We ran MACE-MPA-0 (machine-learned potential) on the zinc vanadium oxide ZnV$_2$O$_6$ (C2) (+1.5% biaxial strain in the (001) plane) and found that its mean atomic volume is 15 Å³/atom.
We ran SevenNet-0 (machine-learned potential) on Fe$_5$Co$_3$ intermetallic (Cmmm) and found that its mean atomic volume is 11 Å³/atom.
We ran PET-OMat-S+D3(BJ) (machine-learned potential) on Sc$_6$Se$_2$Te$_7$ (C2/m) and found that its polycrystalline shear modulus in the Voigt-Reuss-Hill approximation is 21.49 GPa, its E$_{Hill}$ is 52.78 GPa and its polycrystalline Poisson's ratio ν (Hill average) is 0.228.
In experiments on BaGe (Cmcm), the volume is 32.45 Å³/atom (diffraction). We ran LDA on the barium germanide BaGe (Cmcm) and found that its mean atomic volume is 30 Å³/atom.
When Zn2STe (P-4m2) (-2.25% biaxial strain in the (110) plane, other dimensions held) is calculated with GLLB-SC, the electron effective mass is 0.16 m0.
We ran PBE on Ga$_2$PCl (P3m1) and found that its mean density of states in a window of roughly ±0.4 eV centred on E$_F$ is 0.155 states/eV per atom.
When the scandium indium aluminum nitride Sc$_3$InAlN$_5$ (R3m) (+2% biaxial strain in the (0001) plane) is calculated with PBEsol, the mean atomic volume is 11 Å³/atom.
When a free-standing 2D crystal of tantalum sulfide TaS$_2$ (-1% biaxial strain in its plane) is calculated with SevenNet-0 (machine-learned potential) (remark: without LO-TO splitting), the maximum zone-center phonon frequency (no LO-TO splitting) is 353 cm-1.
We ran PET-MAD-S 1.6 (machine-learned potential) on Zr$_2$Zn intermetallic (I4/mmm) and found that its c$_{44}$ is 72.53 GPa, its polycrystalline Poisson's ratio ν (Hill average) is 0.342, its longitudinal wave velocity of the polycrystalline aggregate is 4.473 km/s, its shear sound speed (polycrystalline) is 2.192 km/s and its Debye temperature from elastic constants is 268.3 K.
We ran PBEsol on In6GaAlN8 (P3m1) and found that its a-axis length is 6.866 Å, its c-axis length is 5.568 Å, its D$_{calc}$ is 6.556 g cm⁻³, its average nearest-neighbor distance ⟨d$_{NN}$⟩ is 2.006 Å, its minimum first-shell coordination distance d$_{min}$ of In is 2.127 Å and its first-shell In bond distance (max.) is 2.173 Å.
When CrBC (R$\bar{3}$m) is calculated with LDA (remark: doubtful: it includes the strain energy of another functional's geometry), the formation energy per atom is 0.3 eV/atom.
We ran PBEsol on HfGeSi$_4$N$_8$ (I$\bar{4}$) and found that its calculated minimum vertical band gap is 2.528 eV.
We ran revPBE on NiCuAl$_3$ intermetallic (P$\bar{3}$m1) (on the lattice of PtCuAl3) and found that its mean density of states in a window of roughly ±0.2 eV centred on E$_F$ is 0.203 states/eV per atom.
We ran r2SCAN+rVV10 on K2PdCl4 (P4/mmm) and found that its electron effective mass is 0.98 m0.
When CoAgAl$_2$ intermetallic (P4/mmm) is calculated with WC, the lowest Γ-point phonon frequency excluding acoustic modes (imaginary reported as negative) is 88.49 cm-1.
Experiment gives FeSe2 (Pnnm) a = 4.8 Å (oP6, on the paper's own axes) and a density of 7.134 g/cm³ (300 K). We ran PBE on marcasite-type FeSe$_2$ and found that its a-axis length is 4.809 Å, its unit-cell parameter b is 5.788 Å, its c-axis length is 3.606 Å, its D$_{calc}$ is 7.075 g cm⁻³, its average nearest-neighbor distance ⟨d$_{NN}$⟩ is 2.372 Å and its minimum first-shell coordination distance d$_{min}$ of Se is 2.372 Å.